Simulation summary

| crystal | symmetry | system | theory | result | measured |
|---|---|---|---|---|---|
| C6H8N2O2 | P21/c | - | HSE12s | theoretical VBM–CBM gap 3.3 eV | - |
| CoPt₂Cu₃ | Pmmm | biaxially strained by +1% in the (001) plane | r²SCAN-L | net spin moment 0.4 μB per atom | - |
| TlSe-type InTe | - | under uniaxial strain of +2.4% in the [001] direction | r2SCAN | average lateral strain -0.626 % | - |
| Ti2NbN3 | Immm | -2% biaxial strain in the (010) plane | PBEsol | N(E) within ~0.2 eV of EF 0.411 states/eV per atom; strain energy Es 20.42 meV/atom; average in-plane normal stress (+ tensile, − compressive) -17.46 GPa | - |
| Sr2CuFeO3S | P4/nmm | - | HSE06 | highest spin moment of any atom 4.152 μ_B | ordered moment = 3.42 μB (for Fe, 1.5 K, neutron powder diffraction) |
| Ta₅Nb | P3̄m1 | - | MACE-MPA-0 (machine-learned potential) | volume per atom 18 Å3/atom | - |
| FePt₂Zn | Pmmm | up-up-down spin configuration | PBEsol | net spin moment 0.3 μB per atom | - |
| InSiO₃ | P3̄1m | under uniaxial strain of -2% in the [11̄00] direction | GW (G0W0 from r²SCAN) | theoretical smallest direct gap 4.454 eV | - |
| HfMo₃N₄ | C2/m | - | r2SCAN | a 12.40 Å; cell length b 2.937 Å; lattice constant c 5.007 Å; density ρ 10.35 g cm⁻³; average nearest-neighbor distance ⟨dNN⟩ 2.171 Å; conventional unit cell angle β 113.3 deg | - |
| MoReS₂Te₂ | Imm2 | biaxially strained by +0.8% in the (001) plane | r2SCAN | a 7.082 Å; cell length b 7.409 Å; lattice constant c 10.22 Å; density ρ 7.452 g cm⁻³; average nearest-neighbor distance ⟨dNN⟩ 2.496 Å; smallest first-neighbour distance of tellurium 2.794 Å | - |
| MgZnSeTe | R3m | - | PBEsol | elastic tensor component C13 31.18 GPa; elastic tensor component C33 89.51 GPa; elastic tensor component C44 14.19 GPa; polycrystalline Poisson's ratio ν (Hill average) 0.333; speed of sound (longitudinal, polycrystalline) 3.928 km/s; transverse sound velocity vt of the polycrystalline aggregate 1.965 km/s | - |
| W3CrO12 | Cm | +3% biaxial strain in the (001) plane | r2SCAN | maximum first-shell W–neighbour separation r_max 2.296 Å; out-of-plane strain normal to (001) -2.941 % | - |
| CoCuIn | I4mm | under an applied pressure of 8 GPa | SevenNet-0 (machine-learned potential) | volume per atom 14 Å3/atom | - |
| MgGeZnSe3 | P3m1 | at 1 GPa | r²SCANh | volume per atom 20 Å3/atom | - |
| Ru₄Co₄Si₃Ge | Pm | - | r2SCAN | ΔHf -0.3 eV per atom | - |
| Sc₂Se₃ | Pnma | - | r2SCAN | hole conductivity effective mass (directional harmonic mean) 0.544 m₀; median optical transition energy 3.754 eV | - |